DFT results

r²SCAN predicts that β-TaNO (space group P21/c) has a calculated smallest direct gap of 2.529 eV. Measurements on it find a smallest direct gap of 2.67 eV (powder, optical).
SevenNet-l3i5 (machine-learned potential) predicts that MgFeF4 (space group Cmmm) has a volume of 12.0 Å³ per atom.
HSE06 gives the (11-20) surface of InGaP2 (space group P3m1) (8.1 Å film) a calculated band gap of 2.39 eV. When bulk InGaP2 (phase not stated) is measured, the band gap is 1.8 eV.
HSE06@PBE gives a scheelite-type AgReO4(001) slab (8.5 Å slab) a calculated smallest direct gap of 3.836 eV.
GGA-PBE predicts that an InSc2BN4(010) slab (space group Cm) (3.4 Å slab) (remark: doubtful: the cells may differ in a second way, such as a distortion that only some of them made, so their differences needn't come from the stated change) has an electron affinity of 3.42 eV.
GGA-PBEsol gives an ordered W0.8Mo0.2(100) slab (space group C2/m) (6.4 Å slab) a work function of 4.46 eV.
PBE+D3(BJ) predicts that a tellurium substitutional on sulfur in a sheet of B6C3SeS2 (1/6 substitution) (remark: doubtful) has an ionization potential of 4.45 eV.
GGA-PBE predicts that a PdNiGe2(010) slab (space group P21/m) (7.0 Å slab) (remark: doubtful) has a density of states within about 0.2 eV of the Fermi level of 0.410 states/eV per atom.
HSE06 gives an In3Ga2P2As3(11-20) slab (space group R3m) (4.1 Å slab) an ionization potential of 5.73 eV.
GGA-PBEsol predicts that LaRu3B2 (space group P6/mmm) has a volume of 13.3 Å³ per atom. Experimentally, it has a volume of 13.63 Å³/atom (diffraction).
PET-OMat-S (machine-learned potential) gives CoAuSi2 (space group Pmc21) a lowest optical phonon at the zone centre (negative if imaginary) of 46.78 cm⁻¹.
r²SCAN gives a neutral interstitial oxygen atom in HfN (space group I4/mmm) (32-atom supercell at +0.75% (001) epitaxial strain) a density of states within about 0.4 eV of the Fermi level of 0.295 states/eV per atom.
r²SCAN predicts that the (010) surface of TlBS3 (space group P21/c) (11.8 Å film) has an ionization potential of 4.92 eV.
GGA-PBE predicts that Al substituting for Si in Zr2SnSiO8 (space group I-4m2) (1 in 4) has a net spin moment of the cell of 0.995 μB and a largest spin moment on one atom of 0.125 μB.
SCAN predicts that a neutral missing magnesium atom (5-fold site) in ordered Mg0.625Hg0.375 (space group P63/mcm) (32-atom simulation cell) has a density of states within about 0.4 eV of the Fermi level of 0.324 states/eV per atom.
r²SCAN gives a Ga3PSb2(100) slab (space group Imm2) (6.2 Å slab) an ionization potential of 5.06 eV.
GGA-PBE predicts that VTaO4 (space group Cmmm) has a net moment of 0.33 μB per atom.
r²SCAN gives Li4CaCdGe2 (space group R-3m) a density of states within about 0.4 eV of the Fermi level of 0.221 states/eV per atom.
GGA-PBE predicts that an ordered PbS0.4Se0.6(100) slab (space group I4/mmm) (8.5 Å slab) has an electron affinity of 3.47 eV.
rVV10 predicts that a sheet of 3R-MoSe2 (1L nanosheet) has a cleavage energy of 0.45 J/m².
GGA-PBEsol predicts that a nitrogen substitutional on oxygen (next to 1 Nb and 1 Ti) in Pb2TiNbO6 (space group P4/mmm) (1/18 substitution) has a lattice constant a of 3.976 Å, a lattice constant c of 8.000 Å, a mean distance from the doped site to its 2 nearest neighbours of 1.968 Å and a change in volume per atom of 0.086 %.
HSE06 gives Cd4MnTe5 (space group I-4) a calculated widest gap near the Fermi level of 1.648 eV, a calculated gap between filled and empty levels of 1.648 eV and a largest spin moment on one atom of 4.436 μB. Experimentally, Cd0.8Mn0.2Te (alloy, F-43m) has a band gap of 1.9 eV (0 K, band-edge photoluminescence).
PET-OMat-S (machine-learned potential) gives the (001) surface of HfTa2C3 (space group Immm) (14.4 Å film) a surface energy of 3.33 J/m².
r2SCAN+rVV10 gives a neutral Ag vacancy in ReAg2Cl6 (space group R-3) (36-atom cell, from the pure elements) (remark: doubtful: it includes the strain energy of another functional's geometry) a defect formation energy of 0.93 eV.
HSE06@PBE predicts that a cubic LiI(001) slab (11.8 Å slab) has an electron affinity of 1.41 eV. Measurements on LiI (Fm-3m) find an electron affinity of 1.4 eV.
LDA gives Al substituting for Si (site 2 of 2) in α-Si3N4 (space group P31c) (1 in 12) a calculated widest gap near the Fermi level of 4.416 eV and a calculated gap between filled and empty levels of 0.000 eV. Experimentally, undoped Si3N4 (P31c) has an optical gap of 5.6 eV (powder, diffuse reflectance edge).
GGA-PBEsol gives a wurtzite ZnS(10-10) slab (space group P63mc) (9.8 Å slab) an electron affinity of 3.67 eV. In experiments on ZnS (phase not stated), the electron affinity is 3.9 eV (300 K).
HSE03 gives a manganese substitutional on tin (site 3 of 4) in ordered Sn0.5Ge0.5 (space group P3m1) (1/16 substitution) (remark: doubtful: the moment doesn't fit the electron count, so bands are partly filled on this k-mesh) a calculated gap between filled and empty levels of 0.000 eV, a net spin moment of the cell of 3.5 μB and a largest spin moment on one atom of 4.160 μB.
MACE-MPA-0 (machine-learned potential) predicts that a CoNiSi2(100) slab (space group Pmn21) (4.8 Å slab) has a surface energy of 2.00 J/m².
PW91 predicts that Cu (space group Fm-3m) has a density of states within about 0.4 eV of the Fermi level of 0.326 states/eV per atom.
PBE+D3(BJ) gives a neutral missing sulfur atom in tetragonal SiS2 (silicon-rich, 30 atoms/cell) (remark: doubtful: it includes the strain energy of another functional's geometry) a defect formation energy of 1.51 eV.
WC gives a neutral missing silicon atom (site 1 of 2) in HfZrSi2O8 (space group I-4m2) (36-atom simulation cell) a net spin moment of the cell of 4 μB and a largest spin moment on one atom of 0.813 μB.